Calculated properties

Compound	Symmetry	Case	measured	Theory	Remark	Result
CoGaSn	F-43m	-	-	RPA@r²SCAN	-	energy of formation -0.09 eV per atom
D0c Pt₃Al	-	-	-	r²SCAN+SOC	-	volume 14.7 Å³ per atom
SnPbGe2	Pmc21	-	-	HSE06	-	lowest optical phonon at the zone centre (negative if imaginary) 30.47 cm⁻¹
Ru₃Ir	Pmm2	-	-	HSE06	doubtful: it includes the strain energy of another functional's geometry	energy relative to the P63/mmc structure 12.36 meV/atom
CaAlSnH	P3m1	-	-	PBEsol on HSE06 bands + spin-orbit coupling	-	electron mobility at 300 K (mean over directions) 175.3 cm²/(V s); electron mobility at 300 K (in the basal plane) 238.1 cm²/(V s); electron mobility at 300 K (along c) 49.75 cm²/(V s); hole mobility at 300 K (mean over directions) 599.1 cm²/(V s); hole mobility at 300 K (in the basal plane) 796.5 cm²/(V s)
Hg2Zn3SSe4	R3m	+3.6% biaxial strain in the (11-20) plane	-	PBEsol	without LO-TO splitting	top optical phonon 283 cm⁻¹
CeNI	P4/nmm	-	-	rVV10	-	lowest optical phonon at the zone centre (negative if imaginary) 58.20 cm⁻¹
MgScCuZn	F-43m	-	-	PBEsol	without LO-TO splitting	top optical phonon 267 cm⁻¹
K₄H₂ClBr	P2/m	under an applied pressure of 6 GPa	-	PET-OMAD-S (machine-learned potential)	without LO-TO splitting	top optical phonon 852 cm⁻¹
Al4NP2As	Pmm2	-	-	WC	doubtful	hole mass (harmonic mean over directions) 0.365 m_e
MnGaSn	I4mm	-	-	HSE06	-	volume 20.1 Å³ per atom
Te₂Se	R3m	under an applied pressure of 1.5 GPa	-	HSE06+D3(BJ)	-	volume 27.2 Å³ per atom
Na₂TiCrSe₄	P2/m	-	-	TM	doubtful	density of states within about 0.2 eV of the Fermi level 0.392 states/eV per atom
ZrCu₂In	Fm-3m	under an applied pressure of 2 GPa	-	PBEsol	-	elastic constant C44 83.28 GPa; Poisson's ratio (Hill average) 0.319; longitudinal speed of sound in a polycrystal 5.012 km/s; transverse speed of sound in a polycrystal 2.587 km/s; elastic Debye temperature 344.0 K
Ta₃Mn₃Ir₃Al₂Tl	Imm2	-	-	TM	doubtful: the gap is so narrow that the bands may be inverted	mean electron mass 0.33 electron masses
NiAs-type BaO	P6₃/mmc	biaxially strained by -1% in the (10-10) plane	unstrained BaO (Fm-3m): thermal conductivity = 3 W/(m K) (300 K, experimental value quoted from Landolt-Börnstein), thermal conductivity = 3 W/(m K) (ceramic, 298 K), thermal conductivity = 2.3 W/(m K) (300 K)	r²SCAN	-	lowest optical phonon at the zone centre (negative if imaginary) 81.93 cm⁻¹; mean lattice thermal conductivity at 300 K 5.058 W/(m K); lattice thermal conductivity across the c axis at 300 K 4.791 W/(m K); lattice thermal conductivity along the c axis at 300 K 5.593 W/(m K); mean lattice thermal conductivity at 300 K with a single isotope of each element 5.072 W/(m K)
Cs₂Ga₂Br₅Cl	P1	-	-	PBEsol	-	energy of formation -1.41 eV per atom
Ba₄CaBi₂O₂	P4/mmm	-	-	MS1	-	energy of formation -1.79 eV per atom
In₃Ga₂Al₂Sb₇	I-4m2	-	-	HISS	-	elastic constant C13 39.79 GPa; elastic constant C33 85.36 GPa; elastic constant C44 40.30 GPa; Poisson's ratio (Hill average) 0.256; Vickers hardness (empirical estimate) 4.829 GPa; longitudinal speed of sound in a polycrystal 4.281 km/s
LiScSn₂O₆	R3	-2.4% [0001] uniaxial strain	-	r²SCAN	without LO-TO splitting	top optical phonon 712 cm⁻¹
alpha-PbO	P4/nmm	+3% biaxial strain in the (110) plane	unstrained PbO (tetragonal alpha-PbO, P4/nmm): band gap = 1.9 eV (optical measurement)	mTASK	-	calculated band gap 2.86 eV
Hf2SnN	P63/mmc	on the lattice of Hf2GeN	-	SevenNet-0 (machine-learned potential)	without LO-TO splitting	top optical phonon 475 cm⁻¹
Zr₂WN₃	Immm	-	-	PBEsol	-	volume 11.1 Å³ per atom
FeNi₂Te₄	C2/m	+3% biaxial strain in (001), no Poisson relaxation	-	rMS-RPBEl	-	density of states within about 0.2 eV of the Fermi level 0.712 states/eV per atom; spin polarisation near the Fermi level -20.93 %; largest spin moment on one atom 2.435 μB